According to HSE06, C10O10Re2 (No. 15) has a calculated band gap of 3.79 eV.
At the r²SCAN+SOC level, ReSnSSe3 (No. 6) shows a calculated band gap of 0.00 eV.
At the LAK level, the Cr-Rh-Ni compound CrRhNi2 (No. 22) (+2.4% (001) biaxial strain, out-of-plane dimension fixed) shows a calculated band gap of 0.00 eV.
At the LC-ωPBE level, Pb2GeSe4 (P21/m) shows a calculated band gap of 5.63 eV. As measured, Pb2GeSe4 (α, monoclinic) has a band gap of 1.42 eV.
At the r²SCAN level, MoW2S2Se2Te2 (No. 156) (remark: doubtful: the gap is so narrow that the bands may be crossed or inverted) shows a calculated band gap of 0.03 eV.
According to GGA-PBEsol, SrSnZr2O6 (R3) (at 4 GPa) has a calculated band gap of 2.53 eV.
At the HSE06 level, the Ti-Nb-Sn compound Ti2NbSn (No. 131) shows a calculated band gap of 0.00 eV.
At the HSE06 level, the lanthanum lutetium copper oxide LaLuCu2O6 (No. 155) (under 12 GPa pressure) shows a calculated band gap of 0.00 eV.
According to HSE06+D3, C6H18AlCl3N2 (No. 62) has a calculated band gap of 7.36 eV.
According to HISS, the silver sulfide Ag2S3 (No. 166) (under 5 GPa pressure) has a calculated band gap of 0.00 eV.
At the HSE06 level, iron antimonate (No. 109) shows a calculated band gap of 2.86 eV.
At the LDA level, body-centered cubic ruthenium shows a calculated band gap of 0.00 eV. In experiments on Ru (phase not stated), the band gap is 0 eV (a metal, no gap).
At the HSE06 level, InB4AsPSb3 (No. 1) shows a calculated band gap of 0.00 eV.
According to HSE06, the Ni-Au-Cu-In compound NiAuCu3In (No. 187) has a calculated band gap of 0.00 eV.
At the vdW-DF3-opt1 level, R-niobium pentoxide (+1.2% uniaxial strain parallel to [001]) shows a calculated band gap of 2.26 eV. In the lab, unstrained Nb2O5 (amorphous) shows a band gap of 3.4 eV.
According to GGA-PBEsol, the scandium hafnium nitride Sc5HfN6 (No. 12) has a calculated band gap of 0.00 eV.
According to HSE06, the Fe-Co-Pd compound Fe10CoPd (No. 12) (+1% uniaxial strain parallel to [010]) has a calculated band gap of 0.00 eV.
According to r²SCAN+D3(BJ), C14H30Cl2N4O8 (No. 1) (under 3 GPa pressure) (remark: doubtful: the cell isn't fully relaxed) has a calculated band gap of 5.46 eV.
At the HISS level, the tantalum tungsten oxide TaWO5 (No. 15) shows a calculated band gap of 0.00 eV.
According to HSE06, the titanium niobium vanadium silicide Ti2NbVSi4 (No. 47) (-4.5% (010) biaxial strain, out-of-plane dimension fixed) has a calculated band gap of 0.00 eV.
According to HSE06, SrMnZnP (P4/nmm) has a calculated band gap of 0.00 eV.
At the rSCAN level, Ruddlesden–Popper Ti2Sr3O7 (No. 139) (ε_biax = +1.5% in the (100) plane) shows a calculated band gap of 2.34 eV. Experiment gives unstrained Ti2Sr3O7 (I4/mmm) a band gap of 3.44 eV (powder, 295 K, diffuse reflectance).
According to HSE06, InAlAgLiS4 (No. 82) (shear strain of +0.75% between the [001] and [100] directions) has a calculated band gap of 3.01 eV.
According to HSE06, NiPd5C2 (C2) has a calculated band gap of 0.00 eV.
At the vdW-DF2 level, GaB2N2P (No. 42) shows a calculated band gap of 1.35 eV.
According to TASK, Pb2SBr2 (No. 166) has a calculated band gap of 2.68 eV.
According to v2-sregTM, Rh7Tl (Fm-3m) has a calculated band gap of 0.00 eV.
At the HSE06 level, the Zr-Pt-Ni compound Zr3Pt2Ni (No. 11) shows a calculated band gap of 0.00 eV.
At the GW (G₀W₀@r²SCAN) level, GeI3 (R-3) (+1.5% biaxial strain in the (10-10) plane) shows a calculated band gap of 3.98 eV.
According to r²SCAN, ScIrCo2 (P4/mmm) has a calculated band gap of 0.00 eV.
At the GGA-PBEsol level, the manganese gallium vanadium selenide Mn3GaVSe8 (No. 160) (ε_biax = -0.5% in the (0001) plane) (remark: doubtful) shows a calculated band gap of 0.00 eV.
At the PBEsol+SOC level, the gadolinium gold silicide GdAu6Si2 (No. 123) shows a calculated band gap of 0.00 eV.